Simulation summary

| compound | symmetry | case | functional | remark | result | measured |
|---|---|---|---|---|---|---|
| WNbMo2 | Fm-3m | on the lattice of TaNbMo2 | GGA-PBE | doubtful | DOS within ~0.2 eV of EF 0.466 states/eV per atom | - |
| Y2C | R-3m | +1.5% uniaxial strain along [0001] | r²SCAN | - | DOS within ~0.2 eV of EF 0.779 states/eV per atom; mean Fermi velocity ⟨vF⟩ 2.354 10⁵ m/s; ħω_p (directional average) 2.380 eV; ωp (basal plane) 2.740 eV; direction-averaged ρλ 21.18 10⁻¹⁶ Ω m²; basal-plane ρλ 16.25 10⁻¹⁶ Ω m² | - |
| TaVC | P3m1 | - | DFT-LDA | - | DOS within ~0.2 eV of EF 0.419 states/eV per atom; mean Fermi velocity ⟨vF⟩ 2.534 10⁵ m/s | - |
| RhS2 | P42/mnm | - | GGA-PBE | - | DOS within ~0.2 eV of EF 1.198 states/eV per atom | - |
| Zr2HfCN2 | P-3m1 | - | GGA-PBE | - | DOS within ~0.2 eV of EF 0.286 states/eV per atom | - |
| L12 ScAl3 | - | at 10 GPa | LAK | - | DOS within ~0.2 eV of EF 0.255 states/eV per atom; mean Fermi velocity ⟨vF⟩ 9.102 10⁵ m/s | - |
| YTiGe | P4/nmm | - | GGA-PBEsol | doubtful: the average over energy may be far from the value at the Fermi level itself, and can even change the other way | DOS within ~0.2 eV of EF 1.066 states/eV per atom | - |
| NaHg2 | Fd-3m | on the lattice of NaAg2 | WC | - | DOS within ~0.2 eV of EF 0.314 states/eV per atom | - |
| Pt2Si | I4/mmm | +0.5% biaxial strain in the (001) plane | GGA-PBE | - | DOS within ~0.2 eV of EF 0.261 states/eV per atom; mean Fermi velocity ⟨vF⟩ 10.04 10⁵ m/s; ΔE vs. the undeformed cell 0.769 meV/atom; average in-plane stress (σxx + σyy)/2 (tensile > 0) 1.480 GPa | - |
| VNb2N3 | P-6m2 | - | r²SCAN | - | DOS within ~0.2 eV of EF 0.106 states/eV per atom | - |
| VTaB2 | P-6m2 | on the lattice of VTaC2 | GGA-PBEsol | doubtful | DOS within ~0.2 eV of EF 0.157 states/eV per atom | - |
| TaNb3 | P4/mmm | - | PBE+SOC | - | DOS within ~0.2 eV of EF 1.480 states/eV per atom; mean Fermi velocity ⟨vF⟩ 4.734 10⁵ m/s | - |
| Zr2Si | I4/mcm | - | r²SCAN | - | DOS within ~0.2 eV of EF 0.440 states/eV per atom | - |
| HfNbTiN3 | I4mm | on the lattice of HfZrTiN3 | r2SCAN+SOC | - | DOS within ~0.2 eV of EF 0.341 states/eV per atom | - |
| MoB2 | P63/mmc | - | GGA-PBE | - | DOS within ~0.2 eV of EF 0.210 states/eV per atom | - |
| hcp Ag | - | at 1.5 GPa | GGA-PBEsol | - | DOS within ~0.2 eV of EF 0.279 states/eV per atom; mean Fermi velocity ⟨vF⟩ 13.34 10⁵ m/s; ħω_p (directional average) 9.125 eV; ωp (basal plane) 9.139 eV; c-axis Drude plasma frequency 9.097 eV; direction-averaged ρλ 8.131 10⁻¹⁶ Ω m² | Ag (Fm-3m) at ambient pressure: plasma energy 9.01 eV (Drude fit by eye to infrared optical constants), plasma energy 9 eV (approximate, Drude plasma energy), plasma energy 9.2 eV (optical constants) |
| CoCuIn2 | Fm-3m | - | PW91 | - | DOS within ~0.2 eV of EF 0.582 states/eV per atom; mean Fermi velocity ⟨vF⟩ 5.523 10⁵ m/s | - |
| beta-LiAl | Fd-3m | -1% biaxial strain in the (001) plane | r²SCAN | - | DOS within ~0.2 eV of EF 0.133 states/eV per atom; ħω_p (directional average) 2.562 eV; ωp (basal plane) 2.451 eV; c-axis Drude plasma frequency 2.770 eV; direction-averaged ρλ 43.85 10⁻¹⁶ Ω m²; basal-plane ρλ 48.62 10⁻¹⁶ Ω m² | - |
| Al2Pt | I4/mmm | - | rSCAN | - | DOS within ~0.2 eV of EF 0.225 states/eV per atom; mean Fermi velocity ⟨vF⟩ 10.04 10⁵ m/s | - |
| alpha-Zr | - | +2.4% uniaxial strain along [11-20] | GGA-PBEsol | - | DOS within ~0.2 eV of EF 1.047 states/eV per atom; ħω_p (directional average) 4.182 eV; direction-averaged ρλ 12.09 10⁻¹⁶ Ω m²; ΔE vs. the undeformed cell 2.871 meV/atom; uniaxial normal stress (compression negative) 1.661 GPa | - |
| beta-LiPb | - | - | PBE+D3 | - | DOS within ~0.2 eV of EF 0.328 states/eV per atom; mean Fermi velocity ⟨vF⟩ 14.82 10⁵ m/s | - |
| Ti2Cd | I4/mmm | - | GGA-PBEsol | - | DOS within ~0.2 eV of EF 0.682 states/eV per atom; mean Fermi velocity ⟨vF⟩ 2.792 10⁵ m/s; modulus of rigidity (Hill average) 37.24 GPa; Young's modulus (Voigt–Reuss–Hill average) 99.79 GPa; elastic stiffness constant C11 210.0 GPa; elastic stiffness constant C12 31.14 GPa | - |
| 3R-CaSi2 | R-3m | at 2 GPa | r²SCAN | - | DOS within ~0.2 eV of EF 0.191 states/eV per atom; mean Fermi velocity ⟨vF⟩ 4.003 10⁵ m/s | - |
| TiCuAl | P3m1 | on the lattice of NiCuAl | GGA-PBE | - | DOS within ~0.2 eV of EF 0.551 states/eV per atom; mean Fermi velocity ⟨vF⟩ 2.433 10⁵ m/s | - |